First-principles data

| compound | symmetry | case | experimental value | theory | remark | result |
|---|---|---|---|---|---|---|
| EuCd2As2 | P-3m1 | Y substituting for Eu, 1 in 6 | - | GGA-PBEsol | - | lattice constant a 4.423 Å; lattice constant c 7.014 Å; mean distance from the doped site to its 6 nearest neighbours 2.991 Å; change in volume per atom -0.763 % |
| ordered ZnSe0.2Te0.8 | R3m | - | - | GGA-PBEsol | - | lattice constant a 4.235 Å; lattice constant c 51.74 Å |
| ZrGeO4 (zirconium germanate) | Cmmm | - | - | DFT-LDA | - | lattice constant a 6.492 Å; lattice constant b 6.627 Å; lattice constant c 3.041 Å; density 5.784 g/cm³; mean distance to the nearest neighbour 1.927 Å; mean distance from Ge to its 6 nearest neighbours 1.922 Å |
| VTaGeSi3 | P4mm | - | - | GGA-PBEsol | - | lattice constant a 3.221 Å; lattice constant c 8.048 Å; density 7.731 g/cm³; mean distance to the nearest neighbour 2.595 Å; mean distance from V to its 10 nearest neighbours 2.615 Å |
| Mg2CdZnS2O2 | Pm | N substituting for O (next to 2 Mg), 25% N | - | r²SCAN | - | lattice constant a 5.973 Å; lattice constant b 3.738 Å; lattice constant c 6.193 Å; mean distance from the doped site to its 2 nearest neighbours 2.045 Å; change in volume per atom 1.218 % |
| ilmenite-type ZnGeO3 | R-3 | Mg substituting for Zn, 1 in 8 | - | GGA-PBE | - | lattice constant a 5.040 Å; lattice constant c 14.06 Å; mean distance from the doped site to its 3 nearest neighbours 2.052 Å; change in volume per atom -0.303 % |
| Ge3C | P3m1 | - | - | GGA-PBEsol | - | lattice constant a 3.611 Å; lattice constant c 12.11 Å |
| MoSi4C5 | P3m1 | - | - | GGA-PBEsol | - | lattice constant a 3.087 Å; lattice constant c 13.09 Å |
| CuBr2 | C2/m | under -0.8% of biaxial strain in the (001) plane | CuBr2 (monoclinic layered, quasi-1D chains, C2/m): a = 7.2, b = 3.5, c = 7 Å (298 K, powder XRD, on the paper's own axes) | PBE+D3(BJ) | - | lattice constant a 7.104 Å; lattice constant b 3.452 Å; lattice constant c 6.759 Å |
| Li2Zn2GaSb | Pm | - | - | GGA-PBE | - | lattice constant a 7.721 Å; lattice constant b 4.413 Å; lattice constant c 9.837 Å |
| ordered In0.75Ga0.25As | R3m | Te_{As} center (site 4 of 4), 1 in 16 | - | r²SCAN | - | lattice constant a 4.275 Å; lattice constant c 42.06 Å; mean distance from the doped site to its 4 nearest neighbours 2.820 Å; change in volume per atom 2.454 % |
| ordered Sn0.2Ge0.8Se0.4Te0.6 | Cm | - | - | GGA-PBEsol | - | lattice constant a 7.295 Å; lattice constant b 4.118 Å; lattice constant c 16.96 Å; density 6.249 g/cm³; mean distance to the nearest neighbour 2.754 Å; β of the conventional cell 97.61 ° |
| AgAl | P-6m2 | - | - | GGA-PBE | - | lattice constant a 2.965 Å; lattice constant c 4.441 Å; density 6.623 g/cm³; mean distance to the nearest neighbour 2.804 Å; shortest distance between two atoms 2.804 Å |
| NbSiP | P4/nmm | - | - | GGA-PBEsol | - | lattice constant a 3.399 Å; lattice constant c 7.716 Å |
| In3P2As | P3m1 | - | - | GGA-PBE | - | lattice constant a 4.257 Å; lattice constant c 10.43 Å |
| ordered Sn0.5Si0.5O2 | C2221 | - | - | GGA-PBEsol | - | lattice constant a 7.184 Å; lattice constant b 7.211 Å; lattice constant c 7.471 Å; density 3.618 g/cm³; mean distance to the nearest neighbour 1.684 Å |
| ordered Sb2S1.5Te1.5 | Cm | - | - | PBE+D3(BJ) | - | lattice constant a 19.25 Å; lattice constant b 4.071 Å; lattice constant c 7.032 Å; density 5.871 g/cm³; mean distance to the nearest neighbour 2.819 Å; β of the conventional cell 97.37 ° |
| ordered Hf0.75Ti0.25C | R-3m | - | - | DFT-LDA | - | lattice constant a 3.191 Å; lattice constant c 31.14 Å; density 11.45 g/cm³; mean distance to the nearest neighbour 2.245 Å; shortest distance between two atoms 2.199 Å |
| ZrRu2 | P63/mmc | - | a = 5.144, c = 8.504 Å (C14) | GGA-PBEsol | - | lattice constant a 5.117 Å; lattice constant c 8.486 Å; density 10.12 g/cm³; mean distance to the nearest neighbour 2.676 Å; shortest distance between two atoms 2.486 Å |
| CdTiO3 (cadmium titanate) | Imma | - | - | GGA-PBEsol | - | lattice constant a 5.487 Å; lattice constant b 7.566 Å; lattice constant c 5.309 Å |
| Bi2Ti4O11 (bismuth tetratitanate) | C2/m | P_{O} center (site 2 of 6), 9.09% P | - | GGA-PBEsol | - | lattice constant a 16.07 Å; lattice constant b 3.702 Å; lattice constant c 11.56 Å; mean distance from the doped site to its 2 nearest neighbours 2.640 Å; change in volume per atom 11.99 % |
| HfSiC2 | R3m | P_{C} center (next to 3 Hf and 1 Si), under +2.25% of biaxial strain in the (0001) plane (on the ordered crystal's own axes), 7.14% P | - | GGA-PBE | - | lattice constant a 3.384 Å; lattice constant c 16.99 Å; mean distance from the doped site to its 4 nearest neighbours 2.390 Å; change in volume per atom 2.392 % |
| In2S3 (indium sulfide) | P61 | - | - | GGA-PBEsol | - | lattice constant a 6.907 Å; lattice constant c 18.63 Å |
| KBi2 | I41/amd | under +3.6% of biaxial strain in the (001) plane | - | GGA-PBEsol | - | lattice constant a 6.922 Å; lattice constant c 9.088 Å |
| ordered In0.125Ga0.75Al0.125N | Pm | C_{N} center (site 6 of 8), 12.5% C | - | GGA-PBEsol | - | lattice constant a 5.290 Å; lattice constant b 3.193 Å; lattice constant c 11.30 Å; mean distance from the doped site to its 4 nearest neighbours 1.994 Å; change in volume per atom 1.755 % |
| ZrTiNbN3 | I4mm | Mn_{Ti} center, 1 in 5 | - | GGA-PBEsol | doubtful | lattice constant a 3.104 Å; lattice constant c 13.13 Å; mean distance from the doped site to its 6 nearest neighbours 2.157 Å; change in volume per atom -0.597 % |
| InGaN2 | P3m1 | Zn substituting for Ga (site 3 of 3), 1 in 9 | - | GGA-PBE | - | lattice constant a 3.399 Å; lattice constant c 16.72 Å; mean distance from the doped site to its 4 nearest neighbours 2.101 Å; change in volume per atom 0.324 % |
| ScIn2AlO6 | P-6m2 | N_{O} center (next to 3 Al), 1 in 18 | - | r²SCAN | - | lattice constant a 3.367 Å; lattice constant c 12.15 Å; mean distance from the doped site to its 3 nearest neighbours 1.976 Å; change in volume per atom 0.573 % |
| TaWSi4 | Cmmm | - | - | r²SCAN | - | lattice constant a 4.582 Å; lattice constant b 7.958 Å; lattice constant c 4.583 Å |
| ordered Ge0.4375Si0.5625 | P3m1 | As_{Ge} center (site 3 of 7), 4.76% As | - | r²SCAN | - | lattice constant a 3.906 Å; lattice constant c 25.72 Å; mean distance from the doped site to its 4 nearest neighbours 2.455 Å; change in volume per atom 0.186 % |
| ZnO (zinc oxide) | - | As_{O} center, 1 in 18 | - | GGA-PBEsol | - | lattice constant a 3.266 Å; lattice constant c 5.332 Å; mean distance from the doped site to its 4 nearest neighbours 2.320 Å; change in volume per atom 3.833 % |
| GeSi7 | Cm | Al substituting for Si (site 4 of 7), 3.57% Al | - | r²SCAN | - | lattice constant a 12.87 Å; lattice constant b 3.875 Å; lattice constant c 6.717 Å; mean distance from the doped site to its 4 nearest neighbours 2.436 Å; change in volume per atom 0.848 % |